DFT results

1. LiO (C2/m, #12), at 3 GPa: PBEsol V/N 8.5 A^3/atom; vs measured: LiO (P63/mmc) at ambient pressure: volume 8.47 Å³/atom (diffraction)
2. Pb2CaMoO6 (C2/m, #12): r²SCAN V/N 14.2 A^3/atom
3. Cs2Cd2SSe2 (C2/m, #12), +2% biaxial strain in the (100) plane: optB88-vdW V/N 34.4 A^3/atom
4. InB4P3As2 (R3m, #160), at 1.5 GPa: r²SCAN V/N 14.9 A^3/atom
5. Sn4SSe3 (Pmmm): PBEsol V/N 25.7 A^3/atom
6. TiMo4 (R-3m, #166): r²SCAN V/N 15.6 A^3/atom
7. BAl2InN3P (Amm2, #38): r2SCAN+rVV10 V/N 12.2 A^3/atom
8. In3Cr2NiO6 (C2/m, #12): HSE06 (remark: not the ground state) V/N 12.6 A^3/atom
9. RbIn4I5 (I4/m, #87), +1.5% biaxial strain in the (001) plane: HSE06 V/N 46.4 A^3/atom
10. Ir5RhSi4 (C2/m, #12), +3.6% biaxial strain in the (001) plane: r²SCAN V/N 14.8 A^3/atom
11. MnP-type VS, +1% biaxial strain in the (001) plane: PBEsol V/N 13.1 A^3/atom; vs measured: unstrained VS (Pnma): volume 14.11 Å³/atom (diffraction)
12. Ba2TaO4 (I4/mmm, #139), at 2 GPa: HSE06 V/N 15.7 A^3/atom